Computed values

Compound & Symmetry & Method & Isotropic shear modulus [GPa] & Isotropic Young's modulus [GPa] & Isotropic Poisson's ratio & Elastic constant C11 [GPa] & Elastic constant C12 [GPa] & Elastic constant C13 [GPa] & lab value \\
\hline
rock-salt BaSe & Fm-3m & vdW-DF2 & 20.8 & 51.9 & 0.247 & 77.4 & 12.7 & 12.7 & - \\
NaLiHSiB3O8 & P21/c & HSE06+D3 & 39.0 & 95.4 & 0.223 & 127 & 27.5 & 7.4 & - \\
Mn$_2$SiO$_4$ olivine & - & revPBE & 34.7 & 93.8 & 0.352 & 135 & 77.9 & 66.4 & shear modulus 54.6 GPa (olivine, single crystal, 298 K, Hill average of single-crystal constants, resonance), Poisson's ratio 0.315 (300 K, isotropic aggregate average, from elastic constants) \\
hexagonal GaN & - & revTPSS & 98.4 & 250 & 0.272 & 326 & 127 & 94.3 & shear modulus 123 GPa (isotropic average of measured elastic constants), Young's modulus 323 GPa (single crystal, 298 K), Poisson's ratio 0.18 (single crystal, 298 K), C11 390 GPa (wurtzite), C12 145 GPa (single crystal, 300 K), C13 106 GPa (wurtzite) \\
hexagonal Ti$_3$SiC$_2$ & No. 194 & B3LYP & 140 & 337 & 0.200 & 372 & 95.0 & 98.7 & shear modulus 139 GPa, Young's modulus 340 GPa (298 K), Poisson's ratio 0.2 \\
antifluorite Na2S & Fm-3m & MS2 & 20.3 & 49.8 & 0.228 & 57.4 & 17.1 & 17.1 & C11 81.4 GPa (antifluorite), C12 33.4 GPa (antifluorite) \\
B1 NaI & - & DFT (PBE) & 8.37 & 21.2 & 0.267 & 29.6 & 7.9 & 7.9 & shear modulus 8.59 GPa (NaCl structure, polycrystal, 298 K, Voigt-Reuss-Hill average of single-crystal constants, from single-crystal elastic constants), Young's modulus 22 GPa, Poisson's ratio 0.27 (cubic, polycrystal, 293 K), C11 30.2 GPa (cubic, single crystal, 298 K), C12 9 GPa (single crystal) \\
C11b MoSi$_2$ & - & AM05 & 195 & 455 & 0.165 & 423 & 130 & 99.5 & shear modulus 166.5 GPa (tetragonal, sample density 6.041 g/cm3, about 97% dense), Young's modulus 440 GPa (at room temperature), Poisson's ratio 0.17 (298 K, approximate value), C11 417 GPa, C12 104.2 GPa, C13 83.8 GPa \\